- Li₂RhGa (space group F4̄3m), (110) surface plane, 6.3-Å-thick slab: r2SCAN (remark: doubtful: it includes the strain energy of another functional's geometry) surface energy per unit area 1.07 J/m²
- NbWMo2Se8 (space group P-6m2), As substituting for Se (site 4 of 4), 1 in 24: LDA D(E) averaged from about 0.4 eV below to about 0.4 eV above EF 0.352 states/eV per atom
- W₃Pd₃Si₂Ge (space group P6̄): PET-OMat-S (machine-learned potential) B0 206 GPa
- PbAs₂Se₂Te₂ (space group R3̄m), 2D form, 2-layer slab: HSEsol computed smallest direct gap 0.778 eV
- YScAlN₃ (space group P3m1), (112̄0) surface plane, 4.8-Å-thick slab: PBEsol computed band gap Eg 0.62 eV
- Si₄GeSn₃ (space group P2), neutral vacant silicon site (Va_{Si}) (site 2 of 3), relative to the pure elements, supercell of 32 atoms: MACE-MPA-0 (machine-learned potential) ΔEf 0.96 eV
- CuInO₂ (space group P3m1): PET-OMat-S (machine-learned potential) volume per atom 14.4 Å³/atom; vs expt.: CuInO2 (R-3m): volume = 13.60 Å³/atom (diffraction)
- zinc blende ZnS (space group F4̄3m), (110) surface plane, 7.6-Å-thick slab: PBE+D3(BJ) IP 6.09 eV; vs expt.: ionisation energy = 7.5 eV ((110) face, photoemission)
- ZrHfO4 (space group I-4m2), neutral Zr vacancy, 30-atom cell: LDA total spin magnetic moment of the cell 4 μ_B, highest spin moment of any atom 0.585 μ_B
- CoCu₂S₄ (space group Imma): SevenNet-0 (machine-learned potential) formation enthalpy -0.21 eV per atom
- MnPdAs (space group P31m), neutral manganese antisite on the arsenic site (Mn_{As}) (next to 6 Mn and 3 Pd), 27 atoms/cell: PBE D(E) averaged from about 0.4 eV below to about 0.4 eV above EF 0.639 states/eV per atom, degree of spin polarisation around EF -15.94 %, total spin magnetic moment of the cell 35.89 μ_B, highest spin moment of any atom 3.775 μ_B
- Ir₃Co₈Ni₃ (space group P3m1), iron-on-cobalt substitution (Fe_{Co}) (site 2 of 8), x_Fe = 4.17%: PBE lattice parameter along the a axis 2.605 angstrom, c-axis length 28.59 angstrom, average nearest-neighbor distance at the 12-coordinate dopant site 2.543 angstrom, change in cell volume per atom 0.062 %
- Al₂Cu, (101)-oriented slab, approx. thickness 10 Å, Pt instead of the outermost Cu: PBE electron work function 4.59 eV
- Pt₄GeSi₃ (space group Pm), copper-on-platinum substitution (Cu_{Pt}) (site 3 of 4), 1 in every 16 substituted: PET-OMat-S (machine-learned potential) energy of substitution 1.24 eV
- Sc₃Al₂N₅ (space group C2/m), (100) surface plane, 8.8-Å-thick slab: PBEsol IP 4.02 eV
- Sc₂Ni₂Sn (space group P4/mbm), (100) surface plane, 10.5-Å-thick slab: LDA electron work function 2.94 eV
- CuRu₃ (space group Pm3̄m): vdW-DF-cx D(E) averaged from about 0.2 eV below to about 0.2 eV above EF 1.565 states/eV per atom, mean Fermi speed 3.023 10⁵ m/s, degree of spin polarisation around EF 9.58 %, highest spin moment of any atom 0.396 μ_B
- wurtzite InN (space group P63mc), (11-20) surface, 7.0 Å film: LDA mean distance to the closest neighbouring atom 2.075 angstrom, separation of the film's two opposite outermost atomic planes 5.307 angstrom, minimum nearest-neighbour distance 2.040 angstrom
- wurtzite MgTe, (112̄0) surface plane, 13.8-Å-thick slab: r2SCAN+D4 (remark: doubtful: it includes the strain energy of another functional's geometry) surface energy per unit area 0.42 J/m²
- W₂HfMoS₄Se₄ (space group Pm): r2SCAN+D3(BJ) volume per atom 20.0 Å³/atom
- SnGe₅Si₂ (space group P3m1), neutral vacant germanium site (Va_{Ge}) (next to 3 Si and 1 Sn), 32 atoms/cell: BLYP D(E) averaged from about 0.4 eV below to about 0.4 eV above EF 0.238 states/eV per atom
- KLaTiO4 (space group P4/nmm), (100) surface, 3.8 Å film: r2SCAN+rVV10 computed band gap Eg 4.06 eV; vs expt.: bulk KLaTiO4 (P4/nmm): band gap = 4.09 eV (powder)
- PbSi₄C₅ (space group R3m), neutral vacant silicon site (Va_{Si}) (site 2 of 4), relative to the pure elements, supercell of 30 atoms: PET-OMat-S+D3(BJ) (machine-learned potential) ΔEf 7.04 eV
- Ba₂SrSi₆ (space group C2/m): PBEsol (remark: without LO-TO splitting) highest phonon wavenumber at q = 0 (without LO–TO splitting) 416 cm^-1
- W₃MoO₁₂ (space group Cm), nitrogen-on-oxygen substitution (N_{O}) (site 6 of 7), x_N = 4.17%: HSE06 (remark: doubtful: the cells may differ in a second way, such as a distortion that only some of them made, so their differences needn't come from the stated change) computed width of the largest electronic gap close to EF 1.737 eV, computed electronic gap between occupied and empty levels 1.737 eV
- Zr₂Sn₂S₃Se₅ (space group P1), phosphorus-on-selenium substitution (P_{Se}) (site 4 of 5), 1 in every 10 substituted: PBE+D3(BJ) lattice parameter along the a axis 3.704 angstrom, cell length b 6.470 angstrom, c-axis length 12.41 angstrom, average nearest-neighbor distance at the 3-coordinate dopant site 2.598 angstrom, change in cell volume per atom -1.716 %
- RuNi₆Al₇ (space group P4/mmm), iron-on-nickel substitution (Fe_{Ni}) (site 1 of 3), x_Fe = 16.7%: revPBE D(E) averaged from about 0.4 eV below to about 0.4 eV above EF 0.530 states/eV per atom
- NiCu₃Al₄ (space group P4/mmm), indium-on-aluminum substitution (In_{Al}) (14-fold site), x_In = 25%: revTPSS D(E) averaged from about 0.4 eV below to about 0.4 eV above EF 0.232 states/eV per atom
- FeNi₆Sb (space group P4/mmm), neutral vacant iron site (Va_{Fe}), relative to the pure elements, supercell of 32 atoms: PBEsol ΔEf 1.88 eV
- GaS, neutral Ga vacancy in a sheet, 36-atom cell: vdW-DF2 (remark: doubtful) electron work function 6.48 eV
- VHfZrNbO8 (space group I-4): PBEsol (remark: doubtful: the cell and its end members may not have kept one structure) formation energy referenced to the I4̄ phases of VHf₂NbO₈ and VZr₂NbO₈ 0.003 meV per atom
- Ti₂HfCN₂ (space group I4/mmm): MACE-MPA-0 (machine-learned potential) elastic constant C44 155.1 GPa, isotropic Poisson ratio (VRH) 0.226, isotropic aggregate VP 7.891 km s⁻¹, polycrystalline transverse sound velocity 4.697 km s⁻¹, elastic Debye temperature θD 705.3 K